When the Mo-Cr compound MoCr7 [I4/mmm, tetragonal] is calculated with r2SCAN-L, the theoretical band gap is 0.00 eV.
When the Ba-Cu compound Ba2Cu [I4/mmm, tetragonal] is calculated with LDA, the theoretical band gap is 0.00 eV.
We ran AM05 on Cs6OTe2 [P-3m1] and found that its theoretical band gap is 1.77 eV.
When BaCu2GeS4 [P3121, trigonal] is calculated with HSE06, the theoretical band gap is 2.44 eV. Experiment gives it a band gap of 2.47 eV (powder).
We ran HSE06 on Al4AsBi3 [Pmm2, orthorhombic] and found that its theoretical band gap is 0.43 eV.
When MgPd5Al4 [P4/mmm] is calculated with r2SCAN, the theoretical band gap is 0.00 eV.
When In2Se (indium selenide) [C2/m, monoclinic] is calculated with PBEsol, the theoretical band gap is 0.00 eV.
We ran r2SCAN0 on BeTe [F-43m] and found that its theoretical band gap is 3.58 eV. Measurements on it find a band gap of 2.8 eV (indirect).
When Ni3Ga [I4/mmm] is calculated with SG4, the theoretical band gap is 0.00 eV. Measurements on Ni3Ga (Cu3Au type, Pm-3m) find a band gap of 0 eV (a metal, no gap).
When TiMo2RuN2 (titanium molybdenum ruthenium nitride) [Imm2, orthorhombic] is calculated with r2SCAN, the theoretical band gap is 0.00 eV.
We ran HSE06 on Ca3Cu2O5 [Immm] and found that its theoretical band gap is 0.00 eV.
When γ-H2CdO2 is calculated with PBEsol, the theoretical band gap is 1.60 eV. When H2CdO2 (P-3m1) is measured, the band gap is 4.45 eV (nanostructure, 40 nm, optical absorption).
When Ga5As2Sb3 [R-3m, rhombohedral] (lattice parameters set to In5As2Sb3 values) is calculated with PBEsol, the theoretical band gap is 0.00 eV.
We ran M06-HF on Mg4Zn2S4TeSe [Cm] (+4.5% shear strain between [001] and [010]) and found that its theoretical band gap is 7.82 eV.
We ran rev-vdW-DF2 on GePtS2Se2 [Imm2, orthorhombic] and found that its theoretical band gap is 0.32 eV.
When Mg3N2 (magnesium nitride) [P63/mmc, hexagonal] (-2.25% equibiaxial strain in (0001), other strain components zero) is calculated with PBEsol, the theoretical band gap is 1.47 eV. In experiments on unstrained Mg3N2 (anti-bixbyite, Ia-3), the band gap is 2.8 eV.
When RaSrMgMoO6 [F-43m, cubic] is calculated with HSE06, the theoretical band gap is 3.56 eV.
When Cs2AgBiCl6 double perovskite [Fm-3m, cubic] is calculated with PBEsol, the theoretical band gap is 1.59 eV. When it is measured, the band gap is 2.77 eV (cubic double perovskite, powder, optical absorption).
We ran DD-r2SCANH on CaSiF6 [Fm-3m] and found that its theoretical band gap is 14.33 eV.
When LuCN2F [Cmcm, orthorhombic] is calculated with HSE06, the theoretical band gap is 4.25 eV.
We ran evGW0@PBEsol on SrScF5 (strontium scandium fluoride) [P-1, triclinic] (lattice parameters set to SrAuF5 values) and found that its theoretical band gap is 9.20 eV.
We ran HSEsol on Ta2NbWRu2 [Cmmm] and found that its theoretical band gap is 0.00 eV.
When the Ni-Ag-Sn compound Ni2AgSn [P63/mmc, hexagonal] (lattice parameters set to Ni2InSn values) is calculated with r2SCAN, the theoretical band gap is 0.00 eV.
We ran HSE06 on CuAu-ordered GaAlN2 [P-4m2] (+1.12% shear strain between [100] and [001]) and found that its theoretical band gap is 4.21 eV.
We ran LDA on Os2B3 (osmium boride) [P63/mmc, hexagonal] and found that its theoretical band gap is 0.00 eV.
When Ce2N2Se [P-3m1] (-3% biaxial strain in the (0001) plane, other dimensions held) is calculated with DD-r2SCANH, the theoretical band gap is 1.68 eV.
We ran HSE06 on ZnTiN2 (zinc titanium nitride) [I-42d, tetragonal] (lattice parameters set to ZnHfN2 values) and found that its theoretical band gap is 2.64 eV.
We ran HSE06 on the Mo-Ru-Ni compound Mo2Ru3Ni [P-6m2, hexagonal] (under +4.5% shear between [11-20] and [1-100]) and found that its theoretical band gap is 0.00 eV.
When PSF3 [Pmn21, orthorhombic] (under 1 GPa) is calculated with HSE06+D3, the theoretical band gap is 6.06 eV.
We ran PBEsol on CeBr2I [Cmcm, orthorhombic] (lattice parameters set to AcBr2I values) and found that its theoretical band gap is 0.00 eV.
We ran HSE06 on the Pd-In compound PdIn [Pm-3m, cubic] (+2% equibiaxial strain in (111), other strain components zero) and found that its theoretical band gap is 0.00 eV. Measurements on unstrained PdIn (B2, Pm-3m) find a band gap of 0 eV (a metal, no gap).
When BaAgAl2Si (barium silver aluminum silicide) [Imm2, orthorhombic] (lattice parameters set to BaMgAl2Si values) is calculated with PBEsol, the theoretical band gap is 0.00 eV.